Calculated properties

r2SCAN run on TaZr₂MoP₄ (space group Pmm2), on the lattice of TaNb2MoP4 finished: total EPC strength λ = 0.536, conduction-electron mean free path at room temperature = 3.295 nm
r2SCAN+D3(BJ)-ATM run on TiMo3 (space group Immm) finished: cell volume per atom = 15.5 Å^3/atom
r2SCAN run on LaCo2Ge2 (space group I4/mmm) (remark: without LO-TO splitting) finished: highest optical phonon frequency at Γ = 283 cm^-1
PBE0 run on tristrontium diphosphide (space group C2/m) finished: cell volume per atom = 32.5 Å^3/atom
LAK run on magnesium silver antimonide (space group F4̄3m) finished: cell volume per atom = 24.3 Å^3/atom [lab value: MgAgSb (I-4c2): volume 22.27 Å³/atom (diffraction)]
PBEsol run on lanthanum orthovanadate (space group I4₁/a), started as I41/a finished: heat of formation = -3.10 eV atom⁻¹
PBEsol run on Ba₂CaRuO₆ (space group I4/m) (remark: not the ground state) finished: theoretical energy gap = 0.00 eV
r2SCAN+D3(BJ) run on barium fluorotitanate (space group R3̄m) finished: static dielectric constant κ = 10.1
PBEsol run on Mg₃BiI₃ (space group Pm) finished: mass density = 3.946 g/cm3, average nearest-neighbor distance = 2.790 Å, lattice parameter along the a axis = 7.515 Å, unit cell dimension b = 4.705 Å, c-axis lattice parameter = 7.886 Å, angle between the a and c axes of the conventional cell = 90.64 deg
PBEsol run on TiPdTe₄ (space group P3̄m1), on the lattice of PtPdTe4 (remark: doubtful) finished: ħω_p (directional average) = 2.612 eV, bare in-plane plasma frequency ωp,ab = 2.960 eV, ωp ∥ c = 1.715 eV
PBEsol run on V₂Mn (space group I4/mmm), -0.5% biaxial strain in the (110) plane (remark: without LO-TO splitting) finished: highest optical phonon frequency at Γ = 365 cm^-1
HSE03 run on CoIr₃Sb₄Te₄ (space group R3), -1.2% biaxial strain in the (0001) plane finished: theoretical minimum vertical band gap = 1.217 eV
r2SCAN+rVV10 run on La2Co2SnSi (space group P4mm) finished: cell volume per atom = 22.1 Å^3/atom
r2SCAN run on zinc-blende beryllium monosulfide, -2% uniaxial strain along [001] finished: cell volume per atom = 14.3 Å^3/atom
HSE06 run on Pb3ZnSe4 (space group P4/mmm) finished: theoretical energy gap = 0.45 eV
r2SCAN+SOC run on Y₃AgZn₂ (space group P3̄m1) finished: heat of formation = -0.38 eV atom⁻¹
LDA run on AgCu2Al (space group I4/mmm) finished: heat of formation = -0.11 eV atom⁻¹
LAK run on AuSn2In (space group I-4m2), on the lattice of AuAg2In finished: density of states within about 0.2 eV of the Fermi energy = 0.332 states/eV per atom
r2SCAN run on CuInSn (space group P42/mmc) (remark: doubtful) finished: relative energy vs. the F4̄3m polymorph = 0.25 meV/atom
WC run on TiV2Mo (space group Fm-3m) finished: density of states within about 0.2 eV of the Fermi energy = 1.743 states/eV per atom, mean Fermi speed = 3.618 10⁵ m/s
r2SCAN run on ordered Ga₀.₄Al₀.₆P (space group Cm), on the lattice of Ga2Al3As5 finished: theoretical minimum vertical band gap = 2.199 eV
PBEsol run on SrMoF₆ (space group I4/m), +2% uniaxial strain along [110], other dimensions held finished: wavenumber of the lowest-lying optical phonon at the Brillouin zone centre (negative if imaginary) = 29.36 cm^-1
HSE06 run on RbY₂InS₄ (space group P6̄m2), +2% biaxial strain in the (11-20) plane finished: theoretical minimum vertical band gap = 3.055 eV
SOGGA11-X run on Mg₂PN₃ (space group Cmc2₁), +1% uniaxial strain along [001] finished: theoretical energy gap = 7.22 eV [lab value: unstrained Mg2PN3 (Cmc21): band gap 5.0 eV (powder, diffuse reflectance)]
r2SCAN run on AlIn₃N₂PAs (space group P1), -3% uniaxial strain along [001], other dimensions held (remark: without LO-TO splitting) finished: highest optical phonon frequency at Γ = 689 cm^-1
r2SCAN+D3(BJ) run on MgSc₂SnN₄ (space group I4̄2m) finished: cell volume per atom = 14.1 Å^3/atom
HSE06@PBE run on double perovskite barium zinc tungstate finished: theoretical energy gap = 4.87 eV
PBEsol run on La₃ScO (space group Pm3̄m) finished: resistivity ρ at 300 K = 26.3 uOhm cm
PBEsol run on VPdNi₂Ge₂ (space group P4mm), at 5 GPa finished: wavenumber of the lowest-lying optical phonon at the Brillouin zone centre (negative if imaginary) = 102.5 cm^-1
HSE06 run on Cu2Ga2STe3 (space group C2), +1.8% shear strain between [100] and [010] finished: theoretical energy gap = 1.44 eV
PBEsol run on Cs₄TlI₅ (space group I4) (remark: doubtful) finished: direction-averaged hole mass mh (harmonic mean) = 2.216 m₀
EV93 run on KRb3Pd2H4 (space group Amm2) finished: average electron effective mass = 0.39 m₀